Within DFT-PBE, gallium lutetium oxide (GaLuO3) in Cm (remark: doubtful: the cells may differ in a second way, such as a distortion that only some of them made, so their differences needn't come from the stated change) is found to have an average volume per atom of 11.6 Å³/atom.
Within revPBE, NaCuClI in P4/mmm is found to have an average volume per atom of 26.7 Å³/atom.
Within MACE-MPA-0 (machine-learned potential), Ti2TaC2Si in P6_3mc (+0.75% biaxial strain in the (0001) plane) is found to have an average volume per atom of 12.3 Å³/atom.
In the lab, BaMnO3 (R-3m) shows a volume of 12.93 Å³/atom (diffraction). Within DFT-PBEsol, 4H-BaMnO3 in P63/mmc (remark: not the ground state) is found to have an average volume per atom of 12.5 Å³/atom.